| compound | space group | system | functional | remark | volume [Å³ per atom] | experiment |
|---|---|---|---|---|---|---|
| triclinic TlClBr2 | P1 | - | rVV10 | - | 31.5 | - |
| trigonal ZnYAl4 | P-3m1 | - | DFT-r2SCAN | - | 18.7 | - |
| BaClBr | P4/nmm | - | DFT-r2SCAN | - | 35.6 | - |
| cubic NaCeOsH6 | F-43m | P = 8 GPa | DFT (LDA) | - | 9.0 | - |
| orthorhombic V6Cr3Mo | Amm2 | - | DFT-PBEsol | - | 12.5 | - |
| NbAu2Zn3 | P4/mmm | - | PET-OMat-S (machine-learned potential) | - | 16.2 | - |
| trigonal Cd6Zn2SSe7 | P3m1 | +4.5% biaxial strain parallel to (0001) | BEEF-vdW | - | 30.0 | - |
| Mg2Sc2Ag3Zn | P-4m2 | - | rev-vdW-DF2 | - | 18.5 | - |
| ilmenite-type nickel titanium trioxide | - | -0.5% uniaxial strain parallel to [0001] | DFT-r2SCAN | not the ground state | 10.0 | unstrained NiTiO3 (R-3): volume = 10.08 Å³/atom (diffraction) |
| Ti2NbGe6 | C222 | - | DFT-PBEsol | - | 15.6 | - |
| monoclinic NaLi3B2F10 | C2/m | - | BEEF-vdW | - | 11.4 | - |
| 3C-carborundum | - | +1% biaxial strain parallel to (111) | EDIP (force field) | - | 10.5 | unstrained SiC (F-43m): volume = 10.35 Å³/atom (diffraction) |